According to MACE-MPA-0 (machine-learned potential), Ni<sub>2</sub>PdPt<sub>2</sub>Co<sub>5</sub> in P4/mmm has a Voigt–Reuss–Hill shear modulus of 102.1 GPa, a Young's modulus (Voigt–Reuss–Hill average) of 263.5 GPa, a stiffness matrix element C11 of 374.6 GPa, a stiffness matrix element C12 of 83.09 GPa, a stiffness matrix element C13 of 169.1 GPa and a stiffness matrix element C33 of 293.8 GPa.
At the HSE06 level, Pt<sub>3</sub>SnTe<sub>8</sub> in C2/m shows a calculated E<sub>g</sub> of 0.0 eV.
According to r2SCAN, VBa<sub>3</sub>N<sub>3</sub> in Cmcm (remark: doubtful: the gap is so narrow that the bands may be inverted) has an average electron effective mass of 0.33 mₑ.
According to PET-OMat-S (machine-learned potential), NbMgSr<sub>2</sub>O<sub>6</sub> in C2/m (+1.5% (001) biaxial strain) has a cell volume per atom of 14 A^3/atom.
At the PET-MAD-S 1.6 (machine-learned potential) level, Mo<sub>6</sub>Ta in R-3m shows a Voigt–Reuss–Hill shear modulus of 93.44 GPa, a Young's modulus (Voigt–Reuss–Hill average) of 238.1 GPa, a relative energy E<sub>rel</sub> (reference: I4/mmm structure) of -2.74 meV atom⁻¹, a Poisson's ratio (Hill) of 0.274, a polycrystalline longitudinal elastic wave velocity v<sub>l</sub> of 5.175 km s⁻¹ and a v<sub>t</sub> (polycrystal) of 2.889 km s⁻¹.
According to r2SCAN, Al<sub>3</sub>Ni<sub>4</sub>W in I4/mmm (-1% uniaxial deformation along [001]) has a length of lattice vector a of 4.200 Å, a c of 11.15 Å, a theoretical density of 8.437 g/cm3, an average nearest-neighbour interatomic distance of 2.508 Å, a shortest Al–neighbor distance in the first coordination shell of 2.496 Å and a longest Al bond length in the first coordination shell of 2.970 Å.
At the PBEsol level, Cr2TiTe2Se2 in Cm (-0.5% uniaxial strain along [100]) shows a longest Ti bond length in the first coordination shell of 2.799 Å and an avg. transverse strain ε<sub>T</sub> of 0.109 %.
According to PBEsol, BiIn<sub>2</sub>Te in R-3m has a cell volume per atom of 29 A^3/atom.
At the r2SCAN+rVV10 level, NbBiFe<sub>2</sub>O<sub>6</sub> in R3 shows a theoretical density of 7.147 g/cm3, an average nearest-neighbour interatomic distance of 2.035 Å, a length of lattice vector a of 5.484 Å, a c of 13.64 Å and a mean distance between the iron site and the 3 closest atoms of 2.076 Å.
At the HSE06 level, Ga<sub>2</sub>TeSe<sub>4</sub> in I4/m shows a cell volume per atom of 27 A^3/atom.
At the HSE06 level, Ga<sub>3</sub>In<sub>4</sub>P<sub>3</sub>As<sub>4</sub> in R3m shows a formation energy from the elements of -0.4 eV per atom.
At the r2SCAN level, NbTaAs<sub>2</sub>P<sub>2</sub> in Pm shows a formation energy from the elements of -0.7 eV per atom.
At the rVV10 level, C<sub>8</sub>H<sub>9</sub>NSe in P-1 (1.5 GPa) shows a cell volume per atom of 9 A^3/atom.
At the PBEsol level, HfY<sub>4</sub>N<sub>5</sub> in I4/m shows a cell volume per atom of 14 A^3/atom.
At the r2SCAN+D3(BJ) level, Pt<sub>3</sub>VSe<sub>6</sub>Te<sub>2</sub> in P3m1 (-2% uniaxial deformation along [11-20]) shows a cell volume per atom of 22 A^3/atom.
At the HSE06 level, PbPdI<sub>6</sub> in R-3m (+0.75% (0001) biaxial strain) shows a calculated E<sub>g</sub> of 0.0 eV.
At the SevenNet-l3i5 (machine-learned potential) level, Al<sub>5</sub>Ru<sub>6</sub>Si in Cmmm shows a bulk modulus B of 217 GPa.
According to HSE06, L12 InNi<sub>3</sub> (shear strain of +3.6% between the [110] and [001] directions) has a density of electronic states g(E) within roughly 0.2 eV on either side of the Fermi level of 0.318 states/eV per atom, a spin polarization near the Fermi level of -4.90 %, a maximum local spin moment of 0.578 Bohr magnetons, a strain energy per atom of 5.355 meV atom⁻¹ and a shear stress of 3.578 GPa.
At the MVS level, ScMnRh2 in P4/mmm shows a density of electronic states g(E) within roughly 0.2 eV on either side of the Fermi level of 0.336 states/eV per atom, an average band velocity magnitude at E<sub>F</sub> of 5.884 10⁵ m/s, a spin polarization near the Fermi level of -6.52 % and a maximum local spin moment of 4.085 Bohr magnetons.
According to PET-OMat-S (machine-learned potential), Y<sub>3</sub>SiN in Cmcm has a lowest Γ-point phonon frequency excluding acoustic modes (imaginary reported as negative) of 78.86 cm⁻¹.
At the rev-vdW-DF2 level, HfTi2Se6 in P-31m (P-31m order with 33% unlike pairs) shows a calculated E<sub>g</sub> of 0.0 eV.
According to MACE-MPA-0 (machine-learned potential), RuNaO<sub>3</sub> in R-3c (remark: not the ground state) has a highest zone-center phonon frequency of the computed cell of 696.7 cm⁻¹.
At the PBEsol level, WIr3Co2 in C2/m shows a cell volume per atom of 13 A^3/atom.
At the TASK level, C<sub>10</sub>H<sub>8</sub>BrSb<sub>3</sub>O<sub>2</sub> in P2<sub>1</sub>/m shows a reciprocal of the direction-averaged inverse hole effective mass of 0.697 mₑ.
According to PBEsol, La8O8Te3S in P4/mmm has a calculated direct band gap of 2.051 eV.
At the HSE06 level, Bi<sub>2</sub>Ba<sub>2</sub>O<sub>5</sub> in P2<sub>1</sub>/c shows a calculated direct band gap of 3.015 eV.
At the MS2 level, Al<sub>2</sub>Nb<sub>3</sub> in P4/mbm (10 GPa) shows a calculated E<sub>g</sub> of 0.0 eV.
At the PET-OMat-S (machine-learned potential) level, CuFeLa<sub>2</sub>Ge<sub>2</sub> in P-6m2 shows a bulk modulus B of 68 GPa.
According to r2SCAN+D3(BJ), WSSe in P-6m2 has a calculated direct band gap of 0.996 eV. In experiments on WSSe (alloy, P63/mmc), the optical gap is 1.77 eV (1 layer, micro-photoluminescence peak).
According to LDA, manganese selenide in P6<sub>3</sub>/mmc (udud magnetic order) has a calculated E<sub>g</sub> of 0.0 eV. As measured, MnSe (NaCl type, Fm-3m) has a band gap of 2.5 eV.
At the HSE06+D3 level, C<sub>7</sub>H<sub>5</sub>N<sub>3</sub>O<sub>6</sub> in P-1 (remark: doubtful) shows an average electron effective mass of 3.78 mₑ.
According to r2SCAN, Re<sub>3</sub>Ru in P2<sub>1</sub>/m has a theoretical density of 18.90 g/cm3, an average nearest-neighbour interatomic distance of 2.675 Å, a length of lattice vector a of 5.472 Å, a b of 2.728 Å, a c of 7.766 Å and a conventional unit cell angle β of 90.12 °.